Computed values

Crystal	Symmetry	Case	Method	Remark	Result	lab value
In4TeSeS2	P3m1	-	LDA	doubtful: the gap is so narrow that the bands may be inverted	CBM effective mass 0.05 mₑ	-
MnCuO2	P-1	10 GPa	LDA	-	highest spin moment of any atom 3.119 μ_B	MnCuO2 (triclinic low-temperature crednerite (C-1 setting), P-1) at ambient pressure: ordered moment = 3.03 μB (for Mn, 4 K, neutron powder diffraction)
GeTiO4	Cmmm	-	PBEsol	doubtful	low-frequency dielectric constant 65.2	-
FeCl2 (iron(II) chloride)	R-3m	-	rev-vdW-DF2	-	density of states within about 0.2 eV of the Fermi energy 0.809 states/eV per atom; ⟨vF⟩ 1.491 10⁵ m/s; spin polarization near the Fermi level -100 %; highest spin moment of any atom 3.498 μ_B	ordered moment = 4.4 μB (hexagonal, for Fe, neutron diffraction)